First-principles data

According to vdW-DF-C09, rutile SnO₂ (P4₂/mnm) (shear strain of +1.5% between the [100] and [001] directions) has a strain energy of 0.735 meV/atom and a shear stress of 1.226 GPa. At the rMS-RPBEl level, MgIr₂In (P4/mmm) shows a V/N of 16 Å^3/atom. According to PET-OMat-S (machine-learned potential), CuB2O4 (C2/c) (remark: not the ground state) has a frequency of the lowest Γ-point optical mode (negative values denote imaginary frequencies) of 126.4 cm-1. According to HSE12s, Al₂BPAs₂ (P3m1) (+1% (0001) biaxial strain) has a computed minimum direct energy gap of 1.021 eV. Experimentally, MgS (Fm-3m) has a cohesive energy of 739 kJ/mol (heats of formation). At the AFQMC level, NiAs-type MgS (P63/mmc) shows an E_coh per atom of 4.006 eV/atom. According to PET-MAD-S 1.6 (machine-learned potential), Mg₄LaAl₃ (P4/mmm) has a bulk modulus of 50 GPa. Measurements on La2Ti2O7 (P21) find a volume of 12.65 Å³/atom (diffraction). According to AM05, La2Ti2O7 (C2/m) has a V/N of 16 Å^3/atom. According to r2SCAN, Al₃PAs₂ (Cmc2₁) (remark: doubtful) has an electron band mass of 0.31 m₀. According to LDA, bcc Nb (-1% (001) biaxial strain) has a density of states within about 0.2 eV of the Fermi energy of 1.488 states/eV per atom, an avg. Fermi velocity v_F of 5.730 10⁵ m/s, a strain energy of 2.968 meV/atom and an average in-plane stress (σ_xx + σ_yy)/2 (tensile > 0) of -2.740 GPa. At the PET-OMat-S (machine-learned potential) level, Ga4P2AsSb (P3m1) (-2% uniaxial strain along [1-100]) shows a strain energy of 2.685 meV/atom and a tension-positive uniaxial stress of -1.798 GPa. At the r2SCAN level, BaV₂As₂O₁₁ (R-3m) shows an electron band mass of 0.78 m₀. According to r2SCAN, Mo₂Ru₄CuAl (R-3m) has a V/N of 14 Å^3/atom. According to PBEsol, Mg₂Cd₂STe₃ (Cm) (remark: without LO-TO splitting) has a maximum zone-center phonon frequency (no LO-TO splitting) of 288 cm-1. At the HSE06+D3 level, KH₂I (P2₁/m) shows a frequency of the lowest Γ-point optical mode (negative values denote imaginary frequencies) of -177.4 cm-1. According to LDA, Sc2MnNiAu8 (I4/mmm) has a density of states within about 0.4 eV of the Fermi energy of 0.554 states/eV per atom, a spin polarization ratio near the Fermi energy of -10.88 % and a maximum local spin moment of 3.699 Bohr magnetons. At the MACE-MPA-0 (machine-learned potential) level, Y₂Ir₃Cu (R-3m) shows a bulk modulus of 165 GPa. According to HLE17, B₂NP (Pmn2₁) has a direction-averaged hole mass m_h (harmonic mean) of 0.405 m₀. According to HSE06, MgScIrPt (F-43m) has an avg. Fermi velocity v_F of 5.097 10⁵ m/s. At the r2SCAN level, Hf2Ti3Mn (R-3m) shows a V/N of 17 Å^3/atom. According to r2SCAN, MgCdZnSe₃ (R3m) has a frequency of the lowest Γ-point optical mode (negative values denote imaginary frequencies) of 35.82 cm-1, an average κ_L at 300 K of 5.977 W/mK, a basal-plane (⊥ c) lattice thermal conductivity at T = 300 K of 6.628 W/mK, a lattice thermal conductivity κ_L along c at 300 K of 4.675 W/mK and a direction-averaged lattice contribution to the thermal conductivity at 300 K with every element isotopically pure of 6.197 W/mK. At the HSE06 level, TaPt3 (P4/mmm) (remark: without LO-TO splitting) shows a maximum zone-center phonon frequency (no LO-TO splitting) of 195 cm-1. At the PBEsol level, Mg₄RhCu₃ (P4/mmm) shows a V/N of 15 Å^3/atom. When ZnS (P63mc) is measured, the band gap is 3.91 eV (2H, 2 K, gap at Gamma). At the vdW-DF3-opt2 level, wurtzite ZnS shows a computed bandgap of 2.0 eV. At the PBEsol level, GaAl₅PAs₅ (P3m1) (+2.4% equibiaxial strain in (0001), other strain components zero) (remark: without LO-TO splitting) shows a maximum zone-center phonon frequency (no LO-TO splitting) of 417 cm-1.